First-principles data

Calculations on hexagonal lanthanum oxysulphide (at 2 GPa) with PBEsol+D3 yield a computed band gap of 3.00 eV.

In experiments on K3Sb (Fm-3m), the band gap is 1.4 eV (cubic, p-type photocathode). Calculations on cubic tripotassium antimonide (Fm$\bar{3}$m, #225) with GW (G0W0@LDA) yield a computed band gap of 1.36 eV.

Experimentally, AlH3 (R-3c) at ambient pressure has an optical gap of 3.72 eV (powder, UV-vis diffuse reflectance absorption edge). Calculations on AlH3 (R-3c) (at 3 GPa) with HSE06@PBE yield a computed band gap of 3.82 eV.

In experiments on unstrained ZnO (adamantine, P63mc), the band gap is 3.3 eV (300 K). With PBE0@PBE, we obtain for wurtzite ZnO (P63mc) (+1.6% biaxial strain in the (0001) plane, other dimensions held) a computed band gap of 3.22 eV.

Calculations on NaTl-type GaLi (under biaxial strain of -3% in the (001) plane) with GGA-PBEsol yield a computed band gap of 0.00 eV.

In the lab, HfO2 (monoclinic, P21/c) shows a band gap of 5.7 eV. Calculations on rutile hafnium(IV) oxide (P4$_{2}$/mnm, #136) with GW (G0W0@PBE) yield a computed band gap of 5.53 eV.

Calculations on Al$_{2}$ScGaN$_{4}$ (R$\bar{3}$m, #166) with GGA-PBE yield a computed band gap of 1.26 eV.

Calculations on CdBeSSe (P3m1, #156) (under biaxial strain of -1.2% in the (0001) plane) with HSE06@PBE yield a computed band gap of 1.81 eV.

Calculations on ordered CdS$_{0.5}$Te$_{0.5}$ (R$\bar{3}$m, #166) with r²SCAN yield a computed band gap of 0.00 eV.

When AlP (F-43m) is measured, the band gap is 2.45 eV (300 K, indirect). With PBE0, we obtain for zincblende aluminum monophosphide (F$\bar{4}$3m, #216) a computed band gap of 3.08 eV.

Experimentally, Al2GaN3 (alloy, P63mc) has a band gap of 4.87 eV (film, optical transmittance and reflectance). Calculations on Al$_{2}$GaN$_{3}$ (P3m1, #156) (under biaxial strain of -3% in the (0001) plane) with LDA yield a computed band gap of 2.77 eV.

In the lab, unstrained GaP (F-43m) shows a band gap of 2.24 eV (300 K). With GGA-PBEsol, we obtain for zinc-blende GaP (F-43m) (+0.75% biaxial strain in the (001) plane) a computed band gap of 1.35 eV.

Calculations on ordered CdS$_{0.5}$Se$_{0.5}$ (P$\bar{4}$m2, #115) (uniaxial strain ∥ [001]: +1%) with WC yield a computed band gap of 0.63 eV.

When BP (F-43m) is measured, the band gap is 2.0 eV (zinc blende). With GGA-PBEsol, we obtain for zincblende boron monophosphide a computed band gap of 1.11 eV.

Experimentally, Nb2SnC (P63/mmc) has a band gap of 0 eV (a metal, no gap). Calculations on niobium tin carbide MAX phase (P6$_{3}$/mmc, #194) with GGA-PBEsol yield a computed band gap of 0.00 eV.

Experiment gives Zn2MgO3 (alloy, P63mc) a band gap of 3.99 eV (film, optical transmission). Calculations on Zn$_{2}$MgO$_{3}$ (I$\bar{4}$m2, #119) (under biaxial strain of -1% in the (100) plane) with HSE06@PBE yield a computed band gap of 3.25 eV.